DFT results

rVV10 predicts that C12H11Cl3CoN6 (P-1, no. 2) (external pressure of 1 GPa) (remark: without LO-TO splitting) has a highest-frequency Γ mode without LO–TO splitting of 3286 cm^-1. GW (G₀W₀@r²SCAN) predicts that B-Ta2O5 (uniaxial strain ε = -4.5% along [100]) has a calculated lowest direct bandgap of 5.188 eV. Measurements on unstrained Ta2O5 (Amm2) find a band gap of 4.0 eV (powder, diffuse reflectance). rev-vdW-DF2 predicts that Bi4Ge3O12 (I4/mmm) (+4.5% uniaxial strain along [110]) has a median optical transition energy of 6.022 eV, a strain-induced change in total energy of 14.53 meV/atom and an axial stress under uniaxial loading (tensile positive) of 8.461 GPa. DFT (r2SCAN) predicts that Ag3AlS4 (I-42m) has a density of states within about 0.2 eV of the Fermi energy of 0.743 states/eV per atom. rSCAN predicts that HfVF6 (hafnium vanadium fluoride) (I4/mmm, no. 139) has a maximum local spin moment of 2.680 μ_B. MACE-MPA-0+D3(BJ) (machine-learned potential) predicts that NiAs-type MgTe (P63/mmc, no. 194) (uniaxial strain ε = +0.5% along [1-100]) has a strain-induced change in total energy of 0.130 meV/atom and an axial stress under uniaxial loading (tensile positive) of 0.329 GPa. DFT (r2SCAN) gives intermetallic W2Pd2AgAu (Imma, no. 74) (external pressure of 12 GPa) a density of states within about 0.4 eV of the Fermi energy of 0.414 states/eV per atom. PET-OMAD-S+D3(BJ) (machine-learned potential) gives Zr3Hf2S7Se3 (P3m1) a lowest optical phonon frequency at Γ (imaginary shown as negative) of 19.48 cm^-1. DFT (r2SCAN) predicts that intermetallic CrPt2Ag (P4/mmm, no. 123) has a bulk modulus K of 177 GPa. HSE06+D3 predicts that As2OS2 (C2/m, no. 12) has a cell volume per atom of 19.2 Å³ per atom. DFT (r2SCAN) predicts that MoFe2B4 (molybdenum iron boride) (Immm, no. 71) (+2% biaxial strain parallel to (001), zero out-of-plane strain) has an average nearest-neighbor distance of 1.968 Å, a shortest bond length from Mo to its first coordination sphere of 2.365 Å and a longest Mo–X distance (X = first-shell neighbor) of 2.450 Å. M06 gives Rb2K2AgAuP2 (Pm) (-0.75% biaxial strain in the (010) plane) a calculated band gap Eg of 2.40 eV. r²SCAN+D3(BJ) predicts that Al6Te2Se3S (P3m1, no. 156) (+1% (0001) biaxial strain) has a hole effective mass (harmonic mean over directions) of 0.495 mₑ, a strain-induced change in total energy of 1.803 meV/atom and a mean biaxial stress (tension positive) of 1.106 GPa. SevenNet-0 (machine-learned potential) gives ZrNbNi2Ge2 (zirconium niobium nickel germanide) (Pmn21, no. 31) (remark: without LO-TO splitting) a highest-frequency Γ mode without LO–TO splitting of 244 cm^-1. rMS-RPBEl gives Ag2LiSbTe4 (I-42m, no. 121) a cell volume per atom of 33.9 Å³ per atom. SCAN gives Ca3RhO6 (calcium rhodium oxide) (Fm-3m, no. 225) a cell volume per atom of 13.2 Å³ per atom.